[GGA-PBE] perite PbBiO2Cl, -1% equibiaxial strain in (100): energy relative to the unstrained structure = 1.335 meV per atom, average in-plane stress (σ_xx + σ_yy)/2 (tensile > 0) = -1.053 GPa
[SCC-DFTB (tight binding)] hexagonal diamond Si: Hill shear modulus = 61.86 GPa, modulus of elasticity (Hill average) = 153.3 GPa, ΔE (vs. Ia-3 phase) = -192.7 meV per atom, isotropic Poisson ratio (VRH) = 0.239, Vickers hardness H_V from an empirical formula = 9.341 GPa; vs observed: Si (Fd-3m): shear modulus = 66.6 GPa (isotropic aggregate from single-crystal elastic data), Young's modulus = 160 GPa (roughly), Poisson's ratio = 0.23 (substrate); Si (diamond, Fd-3m): Knoop hardness = 1150 kgf/mm², or 11.28 GPa (300 K)
[LDA (VWN)] Ga2AlN3 [P3m1]: average electron effective mass = 0.22 mₑ
[HSE06@PBE] Ga2Al2SbAs3 [Fmm2], under 2 GPa pressure: computed minimum direct energy gap = 1.485 eV
[LDA] Y2ScAlO6 [P-6m2] (remark: without LO-TO splitting): top zone-centre optical mode = 854 1/cm
[r²SCAN] hafnium niobium titanium carbide (HfNb2TiC4) [C2/m], (100) biaxial strain, ε_∥ = -1.5%, ε_⊥ = 0: average DOS within approximately ±0.2 eV of the Fermi level = 0.304 states/eV per atom, energy relative to the unstrained structure = 11.46 meV per atom, average in-plane stress (σ_xx + σ_yy)/2 (tensile > 0) = -11.06 GPa
[GGA-PBE] MoRuSe2Te2 [P2/m], under 4 GPa pressure: average DOS within approximately ±0.2 eV of the Fermi level = 0.416 states/eV per atom
[r²SCAN] manganese ruthenium phosphide (MnRuP2) [P21/m], -3% equibiaxial strain in (100): average DOS within approximately ±0.2 eV of the Fermi level = 0.301 states/eV per atom